DFT results

r²SCAN predicts that WMoO6 (P4212) has a m_e* of 0.25 m_e.

RPBE predicts that monoclinic KO₃Cl (P2₁/m) has a mean atomic volume of 21.3 Å³/atom. In the lab, KO3Cl (P21/m) shows a volume of 17.05 Å³/atom (diffraction).

GGA-PBEsol predicts that Ga4P3Sb (Amm2) (+1.5% uniaxial strain along [100]) has a mean atomic volume of 22.6 Å³/atom.

r²SCAN gives Ir1 Pd3 Si4 (P4mm) a density of states N(E) averaged over approximately E_F ± 0.2 eV of 0.183 states/eV per atom.

GGA-PBE gives Sc4InN5 (R-3m) (-1.6% biaxial strain in the (0001) plane) a mean atomic volume of 11.5 Å³/atom.

r²SCAN predicts that Ca2Co2O5 (Pbam) has a magnetic moment per atom of 0.55 μB/atom.

PBE+U gives Cs2 Fe3 O6 Rb3 (I4̄2d) a formation energy of -1.56 eV per atom.

rVV10 gives Ge1 N2 Zr1 (R3̄m) (remark: without LO-TO splitting) a highest phonon wavenumber at q = 0 (without LO–TO splitting) of 530 cm^-1.

SevenNet-l3i5 (machine-learned potential) predicts that rock-salt indium(II) selenide (Fm3̄m) has a polycrystalline P-wave velocity of 3.369 km s⁻¹, an isotropic aggregate V_S of 1.668 km s⁻¹ and a θ_D^el of 187.8 K. In the lab, InSe (hexagonal) shows a Debye temperature of 190 K.

GGA-PBE gives Pb2AlNbO6 (P4/mmm) a formation energy of -2.12 eV per atom.

GGA-PBEsol predicts that TaRuO4 (P21/c) has a formation energy of -1.90 eV per atom.

rev-vdW-DF2 predicts that Br1 In1 P1 Sc1 (P4mm) (lattice parameters set to InScPI values) has a mean NN distance of 2.832 Å and an average nearest-neighbor distance at the 4-coordinate Br site of 3.072 Å.

LDA predicts that TiCo6Si6 (P6/mmm) has a magnetic moment per atom of 0.00 μB/atom.

rev-vdW-DF2 predicts that C1 O4 Si1 (Cmmm) (at 2 GPa) has a mean atomic volume of 7.4 Å³/atom.

GGA-PBE gives NaBiS2 (R-3m) a mean atomic volume of 24.4 Å³/atom.

PBEsol+D3(BJ) gives S3 Se5 Sn4 (Cm) (-1% isotropic strain within the (100) plane) a directional harmonic mean hole mass ⟨1/m_h*⟩⁻¹ of 0.438 m_e.

MACE-MPA-0 (machine-learned potential) predicts that A15 V₃Pb (Pm3̄n) has a formation energy of 0.24 eV per atom.

GGA-PBE gives a 2D sheet of Se8 Sn1 Ta3 (lattice parameters set to Ti₃SnSe₈ values) a theoretical bandgap of 0.00 eV.

LDA gives Ge2 Te5 Y2 (P3̄m1) (-1.5% [11̄00] uniaxial strain) a theoretical bandgap of 0.86 eV.

revPBE gives Pb5 S1 Se2 Te2 (Imm2) a formation energy of -0.54 eV per atom.

HSE gives SrTiO₃ (strontium titanium trioxide) (P4mm) (+0.8% isotropic strain within the (001) plane) a theoretical bandgap of 3.31 eV. In experiments on unstrained SrTiO3 (perovskite, Pm-3m), the band gap is 3.26 eV.

PET-OMAD-S (machine-learned potential) gives YScAl4N6 (Cm) a mean atomic volume of 11.9 Å³/atom.

r²SCAN predicts that zinc-blende SnGe has a mean atomic volume of 28.8 Å³/atom.

r2SCAN+SOC gives B4 N3 Sb1 (C2/m) (remark: doubtful) a density of states N(E) averaged over approximately E_F ± 0.4 eV of 0.099 states/eV per atom.

r²SCAN predicts that rock-salt germanium(II) selenide has a bulk modulus B_0 of 64 GPa. When GeSe (Pnma) is measured, the bulk modulus is 37.9 GPa.

SCAN predicts that Au3Ag2 (P4/mmm) has a mean atomic volume of 17.2 Å³/atom.

GGA-PBE predicts that TiPdSi2 (Pmn21) (-4.5% biaxial strain in the (001) plane) has a mean atomic volume of 14.0 Å³/atom.

HSE06@PBE gives RbAgCl2 (P-3m1) a theoretical bandgap of 4.06 eV.

WC predicts that rutile TiO2 (P42/mnm) (+0.75% uniaxial strain along [001]) has an energy difference ΔE with respect to the unstrained lattice of 0.670 meV atom⁻¹ and a tension-positive uniaxial stress of 2.809 GPa.

LDA predicts that cubic perovskite sodium metatantalate (at 8 GPa) (remark: doubtful) has a directional harmonic mean hole mass ⟨1/m_h*⟩⁻¹ of 1.553 m_e.

WC gives In2 Ni3 Sn2 (C2/m) a theoretical bandgap of 0.00 eV.

GGA-PBEsol predicts that MnTe (manganese monotelluride) (Fm3̄m) (+1% isotropic strain within the (111) plane) (remark: not the ground state) has a magnetic moment per atom of 2.13 μB/atom.